Bi3SbTe6, neutral vacant Te site (site 1 of 6) in a sheet, supercell size: 20 atoms
functional: rSCAN
theoretical largest energy gap near the Fermi level: 0.481 eV
theoretical energy of the lowest unoccupied state relative to the highest occupied state: 0.481 eV

ε-Ag3Sn, (001) facet, film thickness 5.3 Å
functional: optB88-vdW
N(E) within ~0.2 eV of E_F: 0.361 states/eV per atom

BaCoMnGe2 (Fdd2)
functional: r²SCAN
net magnetization: 0.83 Bohr magnetons per atom

WSiC2 (R3m), (11-20) surface, 9.3 Å film
functional: r²SCAN
electron work function: 4.66 eV

BiSbS3 (Cm)
functional: PBE+D3(BJ)
theoretical band gap E_g: 0.59 eV

monoclinic GeSi2 (Cm)
functional: GGA-PBEsol
lattice constant a: 14.48 Å
b-axis lattice constant: 3.890 Å
lattice parameter c: 9.293 Å

trigonal MgCuZnO3 (P3m1), (11-20) facet, film thickness 9.6 Å
functional: GGA-PBEsol
net magnetization: 0.13 Bohr magnetons per atom

InGaZnO4 (R3m), F substituting for O (next to 3 In and 1 Zn), 1 in 16
functional: GGA-PBE
substitutional energy: -0.12 eV

monoclinic Pb4SnTe2S3 (C2/m)
functional: GGA-PBEsol
formation energy per atom: -0.43 eV per atom

hexagonal molybdenum dinitride (MoN2) (P6_3/mmc), substitutional Nb impurity at the Mo site, 1 in every 8 substituted
functional: GGA-PBE
remark: doubtful: it includes the strain energy of another functional's geometry
substitutional energy: -0.45 eV

monoclinic WTiNbVO8 (Pm)
functional: DFT-LDA
net magnetization: 0.15 Bohr magnetons per atom

CuSe2 (Pnnm)
functional: PET-OMAD-S (machine-learned potential)
formation energy per atom: -0.11 eV per atom
measured: formation enthalpy -43.1 kJ/mol (at 298 K, by calorimetry)

monoclinic Sb2Y3Al3N8 (Pm)
functional: r²SCAN
theoretical band gap E_g: 0.69 eV

rutile-type silicon(IV) oxide, substitutional Ag impurity at the Si site, 1 in every 8 substituted
functional: GGA-PBE
substitutional energy: 10.35 eV

monoclinic Li4Cl3Br (C2/m)
functional: GGA-PBEsol
bulk modulus: 33 GPa

manganese aluminum germanide (MnAlGe), slab model of the (100) surface, thickness ~10 Å, Na replacing the outermost Mn atoms
functional: r²SCAN
net magnetization: 0.56 Bohr magnetons per atom